crystal, space group, case, theory, remark, result, measured
alpha-LiAlO2, R-3m, -, HSE06@PBE, -, theoretical bandgap energy 8.01 eV, -
TaLaO4, P-4m2, -, r2SCAN, -, theoretical lowest direct bandgap 2.924 eV, -
Cu4Ni3, I4/mmm, under an applied pressure of 4 GPa, PBEsol, -, atomic volume 10.7 Å3/atom, -
AlInPSb, Pmm2, -, PBE, doubtful: it includes the strain energy of another functional's geometry, ΔEf 0.16 eV atom⁻¹, -
Nb4CN3, Imm2, -, PBEsol, -, length of lattice vector a 2.957 angstrom; unit-cell parameter b 11.39 angstrom; lattice parameter c 5.118 angstrom; crystallographic density Dx 8.203 g/cc; nearest-neighbor distance averaged over all atoms 2.219 angstrom; distance from carbon to the closest atom in its first coordination shell 2.217 angstrom, -
MgHg4Te5, Imm2, -, MACE-MPA-0+D3(BJ) (machine-learned potential), -, GH 12.94 GPa; Young's modulus E in the Hill approximation 34.96 GPa; polycrystalline Poisson's ratio ν (Hill average) 0.351; aggregate compressional wave velocity VP 2.844 km/s; transverse wave speed cT in a polycrystalline solid 1.363 km/s; elastic-constant Debye temperature TD 139.6 K, -
PbSi3C, C2/m, -, rev-vdW-DF2, -, length of lattice vector a 11.18 angstrom; unit-cell parameter b 3.113 angstrom; lattice parameter c 11.91 angstrom; crystallographic density Dx 5.447 g/cc; nearest-neighbor distance averaged over all atoms 2.110 angstrom; lattice angle β of the conventional cell 116.9 degrees, -
PbCdTe2, P3m1, at 0.5 GPa, LDA, -, atomic volume 37.1 Å3/atom, -
W3TiN2, Imm2, -, LAK, doubtful: it includes the strain energy of another functional's geometry, ΔEf -0.45 eV atom⁻¹, -
SiCl3, C2/m, -, rev-vdW-DF2, -, softest optical mode frequency at q = 0 (negative if unstable) 26.97 1/cm, -
NbTaLi2O6, R-3, +0.8% (0001) biaxial strain, TPSS, -, mh* (harmonic average over directions) 1.717 m_0, -
AlGaO3, R-3, under an applied pressure of 4 GPa, PBE, -, length of lattice vector a 4.907 angstrom; lattice parameter c 13.32 angstrom; crystallographic density Dx 5.191 g/cc; nearest-neighbor distance averaged over all atoms 1.889 angstrom; distance from gallium to the closest atom in its first coordination shell 1.925 angstrom; d_max from Ga to its first coordination shell 2.115 angstrom, -
SnSeS, P1, +1% biaxial strain in the (001) plane, PBE+D3(BJ), -, length of lattice vector a 6.564 angstrom; unit-cell parameter b 6.565 angstrom; lattice parameter c 6.969 angstrom; crystallographic density Dx 5.232 g/cc; nearest-neighbor distance averaged over all atoms 2.635 angstrom; distance from selenium to the closest atom in its first coordination shell 2.708 angstrom, -
Ge2Si, I-4m2, +1% biaxial strain in the (001) plane, LDA, without LO-TO splitting, ω_max(Γ) 397 1/cm, -
CdPbSeTe, P3m1, -, LDA, -, atomic volume 34.2 Å3/atom, -
TiFe5Co6, P2/m, +2.25% shear strain between [001] and [010], LDA, -, maximum spin magnetic moment on a single atom 2.579 μ_B; strain energy Es 2.130 meV/atom; shear stress σs 2.861 GPa, -
CuLiFBr, R3m, -, PBE, -, elastic stiffness constant C11 22.92 GPa; elastic stiffness constant C12 37.28 GPa; elastic stiffness constant C13 20.70 GPa; elastic stiffness constant C33 47.93 GPa; elastic stiffness constant C44 5.35 GPa, -
α-CaF2, -, -, rSCAN, doubtful, softest optical mode frequency at q = 0 (negative if unstable) 275.7 1/cm, -
Na3H6TaO7, R3, -, r2SCAN, doubtful: it includes the strain energy of another functional's geometry, ΔEf -1.74 eV atom⁻¹, -
Nb8C5N, Cmmm, -0.5% biaxial strain in the (010) plane, LDA, -, atomic volume 12.0 Å3/atom, -
NiCoF4, Cmmm, +3.6% (001) biaxial strain, PBE, -, maximum spin magnetic moment on a single atom 2.517 μ_B; strain energy Es 12.64 meV/atom; average in-plane stress (tensile positive) 4.561 GPa, -
Ga2InN3, P3m1, -, PBEsol, -, energy difference ΔE with respect to the Cm arrangement having 50% dissimilar-atom pairs 25.35 meV/atom, -
3R-MoS2, R3m, -, LDA, -, mh* (harmonic average over directions) 0.649 m_0, "MoS2 (2H, P63/mmc): hole mass 0.8 m_e (in the basal plane, 20 K, ARPES)"
Ti4NbZr3Si8, Pmm2, +0.8% (010) biaxial strain, PBE, -, DOS within ~0.4 eV of EF 0.591 states/eV per atom; strain energy Es 0.685 meV/atom; average in-plane stress (tensile positive) 1.095 GPa, -